Computed values

Q: What does WC give for the (110) surface of HgZnSSe in P222₁ (12.2 Å thin film)?
A: The calculated band gap is 1.0 eV.

Q: What does r2SCAN give for the (112̄0) surface of ordered CdS₀.₅Se₀.₅ in P3m1 (8.4 Å thin film)?
A: The calculated band gap is 2.1 eV.

Task: estimate the r2SCAN result for Rb2TeBrCl3I2 in Cm.
Answer: calculated band gap 2.1 eV

Q: What does HSE06 give for a (100) film of MgAgCu2 (about 10 Å thick ({110} on the underlying tetragonal axes), with In for the outermost Ag)?
A: The calculated band gap is 0.0 eV.

Q: What does PBEsol+DMFT give for FeCo₁₀Ni in Pmm2?
A: The calculated band gap is 0.0 eV.

Task: estimate the r2SCAN result for wurtzite CdSe in P6₃mc.
Answer: calculated band gap 1.1 eV
Experimentally, it has a band gap of 1.7 eV (300 K).

Task: estimate the r2SCAN+rVV10 result for the (100) surface of Sc3NiC4 in Immm (6.8 Å film).
Answer: calculated band gap 0.0 eV
In experiments on bulk Sc3NiC4 (Immm), the band gap is 0 eV (a metal, no gap).

Q: What does HSE12 give for the (100) surface of YIrPtSi₂ in P4/nmm (6.1 Å thin film)?
A: The calculated band gap is 0.0 eV.

Q: What does AM05 give for the (101) surface of RhNi2Zn3 in P4/mmm (11.0 Å film)?
A: The calculated band gap is 0.0 eV.

Task: estimate the HSE06 result for In₄Ga₂ScAlO₁₂ in P1.
Answer: calculated band gap 3.2 eV

Q: What does HSE06 give for the (100) surface of SrMgPt₂Sn in I4̄m2 (4.3 Å thin film)?
A: The calculated band gap is 0.0 eV.

Q: What does HSE06 give for a (0001)-cut slab of Mg₄PdAu₂ (~15 Å thick, indexed on the ordered crystal's axes, outermost Mg replaced by Cd)?
A: The calculated band gap is 0.0 eV.

Q: What does HSE06 give for the (112̄0) surface of Ti₆Ta₂Mo in P3̄ (11.8 Å thin film)?
A: The calculated band gap is 0.0 eV.

Task: estimate the HLE17 result for ordered MgS₀.₂Se₀.₈ in Immm.
Answer: calculated band gap 2.6 eV

Q: What does PBEsol give for the (0001) surface of CaMg₃Cu₃ in P6₃/m (4.2 Å thin film)?
A: The calculated band gap is 0.0 eV.

Task: estimate the HSE06 result for the (100) surface of PtSi2 in Pnnm (11.3 Å film).
Answer: calculated band gap 0.0 eV

Q: What does PBEsol give for the (001) surface of CoAsTe in P2₁3 (8.9 Å thin film) (remark: doubtful: the gap is so narrow that the bands may be crossed or inverted)?
A: The calculated band gap is 0.1 eV.

Q: What does HISS give for the (100) surface of barite-type KBF₄ (8.6 Å thin film)?
A: The calculated band gap is 10.4 eV.

Task: estimate the HSE06+D3(BJ) result for TaPdTe₅ in Cmcm.
Answer: calculated band gap 0.0 eV
When TaPdTe5 (Cmcm) is measured, the band gap is 0 eV (layered orthorhombic, metallic, no gap).

Q: What does HSE06 give for the (010) surface of GaAl2B2N5 in Imm2 (14.3 Å film)?
A: The calculated band gap is 3.1 eV.

Task: estimate the rev-vdW-DF2 result for Cu₂MoSe₄ in P4̄2m.
Answer: calculated band gap 0.6 eV

Q: What does SG4 give for Ti2In2N in R-3m?
A: The calculated band gap is 0.0 eV.

Q: What does r2SCAN give for InGaAl8N10 in P4/m?
A: The calculated band gap is 3.4 eV.

Q: What does HSE06 give for the (110) surface of Co₄NiAl₅ in P4/mmm (8.0 Å thin film)?
A: The calculated band gap is 0.0 eV.